Calculated properties

Task: estimate the PBEsol result for ZrMoN (P3m1).
Answer: E_form -0.9 eV/atom

Task: estimate the PBEsol+D3(BJ) result for CdBeSSe (P3m1).
Answer: E_form -0.6 eV/atom

Task: estimate the WC result for MgCu2-type Zn2Zr.
Answer: E_form -0.3 eV/atom
Experiment gives it a formation enthalpy of -148 kJ/mol (298 K).

Q: What does LDA give for intermetallic Ti2RuMo (P4/mmm)?
A: The E_form is -0.4 eV/atom.

Q: What does r2SCAN give for WGeSi (I4mm)?
A: The E_form is -0.1 eV/atom.

Task: estimate the SevenNet-0 (machine-learned potential) result for fluorite-type Al2Pt (Fm-3m).
Answer: E_form -1.0 eV/atom
In the lab, it shows a formation enthalpy of -252 kJ/mol (quoted from the de Boer and Pretorius compilations).

Q: What does PET-OMAD-S (machine-learned potential) give for intermetallic TaW2Mo (F-43m)?
A: The E_form is -0.1 eV/atom.

Task: estimate the LDA result for the hafnium tungsten molybdenum carbide HfWMoC2 (R3m) (remark: doubtful: it includes the strain energy of another functional's geometry).
Answer: E_form -0.3 eV/atom

Q: What does r2SCAN give for BPSe4 (I-4)?
A: The E_form is -0.1 eV/atom.

Task: estimate the revTPSS result for TiHfCAs (P3m1).
Answer: E_form -0.8 eV/atom

Task: estimate the PBEsol result for SiGeO4 (Cmmm).
Answer: E_form -2.3 eV/atom

Task: estimate the WC result for TiWHfC (P-6m2) (remark: doubtful: it includes the strain energy of another functional's geometry).
Answer: E_form -0.3 eV/atom